Calculated properties

Al2 Ni3 Rh3 in Pmmm, orthorhombic by r²SCAN => density of states within about 0.2 eV of the Fermi level 0.632 states/eV per atom, spin polarisation near the Fermi level -39.73 %, largest spin moment on one atom 0.838 μB
C5 Si4 Ti1 in R3m, rhombohedral, -1% uniaxial strain along [1-100] by PBEsol => volume 10.8 Å³/atom
Bi1 In4 Se3 in I4/mmm, tetragonal, on the lattice of In4BiTe3 by r²SCAN => mean distance to the nearest neighbour 3.075 Å, mean distance from the Se site to its 6 nearest neighbours 3.105 Å
Ba2 O2 S2 Si1 in P2<sub>1</sub>/m, monoclinic by MACE-MPA-0 (machine-learned potential) => volume 23.0 Å³/atom
Cu2 La2 S5 in P4<sub>2</sub>/m, tetragonal by PBEsol => density of states within about 0.4 eV of the Fermi level 0.322 states/eV per atom, shear modulus (Hill average) 23.53 GPa, Young's modulus (Hill average) 63.85 GPa, elastic constant C11 103.4 GPa, elastic constant C12 56.01 GPa, elastic constant C13 53.67 GPa
Mo2 S7 Te1 W2 in P3m1, trigonal, +0.8% uniaxial strain along [11-20] by HSE06+D3 => lattice constant a 3.181 Å, lattice constant c 25.46 Å, density 6.751 g/cm³, mean distance to the nearest neighbour 2.413 Å, shortest distance from Mo to its first shell of neighbours 2.373 Å, longest distance from Mo to its first shell of neighbours 2.673 Å
Ni2AgCu2 in I4mm by EAM (force field) => elastic constant C44 57.24 GPa, Poisson's ratio (Hill average) 0.355, longitudinal speed of sound in a polycrystal 4.247 km/s, transverse speed of sound in a polycrystal 2.016 km/s, elastic Debye temperature 288.4 K
Na1 O2 Sb1 in C2/c, monoclinic by HSE06 (remark: doubtful: it relaxed to a cell whose proportions differ from the given one's by over 8%) => formation energy -1.52 eV/atom
Cu2 Fe2 O5 S2 Sr3 in I4/mmm, tetragonal, -2% biaxial strain in the (001) plane by PBEsol => volume 13.5 Å³/atom
Au1 Sb1 Te1 in C2/m, monoclinic by rMGGAC => density of states within about 0.2 eV of the Fermi level 0.221 states/eV per atom
Pt2 S4 Ta1 Te2 in C2/m, monoclinic, +4.5% biaxial strain in the (001) plane by BEEF-vdW => density of states within about 0.2 eV of the Fermi level 0.543 states/eV per atom
Ag1 As1 Cu2 Te4 in I-42m, tetragonal by PBEsol => volume 27.3 Å³/atom
NbNi6Si in P4/mmm by PBEsol => density of states within about 0.2 eV of the Fermi level 0.590 states/eV per atom
La2 S1 Sb1 in Imma, orthorhombic by r²SCAN => density of states within about 0.4 eV of the Fermi level 0.417 states/eV per atom
Ba2 O1 Te1 in P4/nmm, tetragonal, -1% biaxial strain in the (001) plane by HSE06 => lattice constant a 5.008 Å, lattice constant c 10.08 Å, density 5.491 g/cm³, mean distance to the nearest neighbour 2.775 Å, shortest distance from Ba to its first shell of neighbours 2.441 Å, longest distance from Ba to its first shell of neighbours 2.662 Å; vs lab value: unstrained Ba2 O1 Te1 (P4/nmm): a = 5.034, c = 9.944 Å (200 K, diffraction)
alpha-cristobalite GeO2 in P41212, +1% uniaxial strain along [100] by HSE06+BSE => binding energy of the lowest direct exciton 1.004 eV, refractive index at 589 nm with excitons 1.741; vs lab value: unstrained GeO2 (quartz, P3121): refractive index = 1.735
Sc4 Se1 Te3 in Cmmm, orthorhombic by PBEsol => calculated band gap 0.00 eV
Pd1 Sb3 Sc2 in P-4m2, tetragonal, +1.5% biaxial strain in the (001) plane, other dimensions held by r²SCAN => mean distance to the nearest neighbour 2.949 Å, shortest distance from Sb to its first shell of neighbours 2.817 Å, longest distance from Sb to its first shell of neighbours 3.511 Å
Mg4 Rb1 Sb3 in P4/mmm, tetragonal, -0.5% uniaxial strain along [001] by PBE0 => energy relative to the unstrained cell 0.083 meV/atom, uniaxial stress, positive in tension -0.157 GPa
La1 O2 Sc1 Se1 in Cmcm, orthorhombic, +2.4% uniaxial strain along [100] by HSE06 => volume 18.3 Å³/atom
As2 S1 Se2 in C2/m, monoclinic, at 1 GPa by HSE06+D3(BJ) => calculated smallest direct gap 1.217 eV, hole mass (harmonic mean over directions) 0.414 m_e, median energy of the optical transitions 3.375 eV
C1 Hf4 N2 in P-1, triclinic by HSE06 => density of states within about 0.4 eV of the Fermi level 0.229 states/eV per atom
In1 O1 in Immm, orthorhombic by r²SCAN => volume 18.3 Å³/atom
Br4 C1 N2 S3 in Pna2<sub>1</sub>, orthorhombic, at 1 GPa by PET-OMAD-S+D3(BJ) (machine-learned potential) => lowest optical phonon at the zone centre (negative if imaginary) 36.57 cm⁻¹
rutile-type IrO<sub>2</sub> by r²SCAN => lattice constant a 4.487 Å, lattice constant c 3.162 Å, density 11.70 g/cm³, mean distance to the nearest neighbour 1.958 Å; vs lab value: a = 4.49, c = 3.14 Å (rutile), density = 11.7 g/cm³
ScAl3P4S12Se4 in P1 by r²SCAN => hole mass (harmonic mean over directions) 1.725 m_e, median energy of the optical transitions 6.156 eV
Fe4Co3PtB4 in Amm2 by PET-OMat-S (machine-learned potential) => lowest optical phonon at the zone centre (negative if imaginary) 103.3 cm⁻¹
Fe1 P1 Se1 in Immm, orthorhombic by PBEsol => net magnetic moment 0.21 μB/atom
Al5 Cu2 Ta1 in I4/mmm, tetragonal, at 6 GPa by EAM (force field) => elastic constant C44 63.75 GPa, Poisson's ratio (Hill average) 0.375, longitudinal speed of sound in a polycrystal 5.211 km/s, transverse speed of sound in a polycrystal 2.330 km/s, elastic Debye temperature 319.8 K
B1 Fe2 in I4/mcm, tetragonal, -1.2% biaxial strain in the (001) plane by PBEsol => lattice constant a 4.928 Å, lattice constant c 4.192 Å, density 7.994 g/cm³, mean distance to the nearest neighbour 2.110 Å, shortest distance from B to its first shell of neighbours 2.096 Å, longest distance from B to its first shell of neighbours 2.117 Å; vs lab value: unstrained B1 Fe2 (I4/mcm): density = 7.43 g/cm³; unstrained B1 Fe2 (body-centered tetragonal, I4/mcm): a = 5.11 Å
Nb6 W1 in R-3, rhombohedral by PET-OMAD-S (machine-learned potential) => volume 17.2 Å³/atom
GeAsSe in Pnna by r2SCAN+D3(BJ) => lattice constant a 5.083 Å, lattice constant b 10.18 Å, lattice constant c 11.89 Å, density 4.889 g/cm³, mean distance to the nearest neighbour 2.392 Å, shortest distance from Ge to its first shell of neighbours 2.356 Å; vs lab value: a = 5.062, b = 10.117, c = 11.687 Å (diffraction, on the paper's own axes), density = 5.03 g/cm³ (X-ray density, X-ray diffraction)